Q: What does MACE-MPA-0 (machine-learned potential) give for hexagonal Cd2Cu3Si (space group P63/mmc)?
A: The stiffness matrix element C44 is 39.05 GPa, the highest Γ-point phonon frequency of the simulation cell is 345.1 cm^-1, the Poisson's ratio νH in the Hill approximation is 0.316, the aggregate compressional wave velocity VP is 4.366 km/s, the isotropic aggregate VS is 2.264 km/s and the Debye temperature from elastic constants is 305.7 K.

Task: estimate the r2SCAN result for the neutral Zr self-interstitial (Zr_{i}) in hexagonal Hf3ZrIn3 (space group P63/m) (28-atom cell).
Answer: maximum atomic displacement in the host lattice 0.956 Å

Q: What does PBEsol give for orthorhombic MgVO3 (space group Cmcm)?
A: The Hill shear modulus is 34.61 GPa, the isotropic Young's modulus in the Voigt–Reuss–Hill (VRH) scheme is 94.40 GPa, the highest spin magnetic moment among all atomic sites is 0.754 μ_B and the Poisson's ratio νH in the Hill approximation is 0.364.

Task: estimate the PBEsol result for monoclinic NiCo (space group P2/m).
Answer: volume 10.4 Å^3/atom

Q: What does HSE12 give for the (001) surface plane of monoclinic K2OsBr6 (potassium hexabromoosmate) (space group C2/m) (11.9 Å film)?
A: The highest spin magnetic moment among all atomic sites is 1.505 μ_B.

Q: What does sX-LDA give for a 2D sheet of monoclinic AuI (gold(I) iodide) (space group C2/m) (2 layers)?
A: The calculated lowest direct bandgap is 2.544 eV.

Task: estimate the r2SCAN result for N incorporated on the P sublattice (N_{P}) in orthorhombic CsPO2H2 (space group Pnma) (1 in 8).
Answer: ΔE_sub 5.21 eV

Q: What does r2SCAN give for a (110)-oriented tetragonal Hf3Mn2Pd surface (space group P4/mmm) (4.5 Å film)?
A: The avg. NN distance rNN is 2.665 Å, the extent of the slab's atomic coordinates along the surface normal is 2.714 Å and the closest atom–atom distance is 2.635 Å.

Q: What does r2SCAN give for a (110)-oriented orthorhombic AuCu2Zn surface (space group Pmm2) (4.3 Å film)?
A: The avg. NN distance rNN is 2.519 Å, the extent of the slab's atomic coordinates along the surface normal is 2.442 Å and the closest atom–atom distance is 2.435 Å.

Q: What does HSE06 give for As incorporated on the O sublattice (As_{O}) (next to 1 Si) in sillimanite (Al2SiO5) (space group Pnma) (1 in 20)?
A: The calculated largest Eg near the Fermi energy is 2.323 eV, the calculated energy gap between occupied and unoccupied states is 1.525 eV, the total spin moment per cell is 1 μ_B and the highest spin magnetic moment among all atomic sites is 0.349 μ_B.
Experiment gives undoped Al2SiO5 (Pnma) a band gap of 9.1 eV (single crystal, XPS valence edge plus core-level electron energy loss onset).

Q: What does PBEsol give for the (010) surface of Pt2GeBi (space group Pbcm) (7.3 Å film)?
A: The near-Fermi-level density of states (DOS, window half-width ≈ 0.2 eV) is 0.362 states/eV per atom.

Task: estimate the HSE06 result for monoclinic Hf5Zr2C3N4 (space group Cm).
Answer: near-Fermi-level density of states (DOS, window half-width ≈ 0.4 eV) 0.197 states/eV per atom

Q: What does HSE06 give for the (100) surface of Ba3Al2Sn2 (space group Immm) (9.1 Å film)?
A: The calculated bandgap is 0.00 eV.

Task: estimate the PBEsol result for a (10-10)-oriented hexagonal V2ZnN surface (space group P63/mmc) (7.4 Å film).
Answer: calculated bandgap 0.00 eV

Q: What does SOGGA give for tetragonal MgLaSn (space group I4/mmm) (remark: doubtful: it includes the strain energy of another functional's geometry)?
A: The E_form is -0.65 eV per atom.

Task: estimate the r2SCAN+rVV10 result for Y incorporated on the Ba sublattice (Y_{Ba}) (site 1 of 2) in 6H-barium ruthenate (1 in 6).
Answer: near-Fermi-level density of states (DOS, window half-width ≈ 0.4 eV) 0.597 states/eV per atom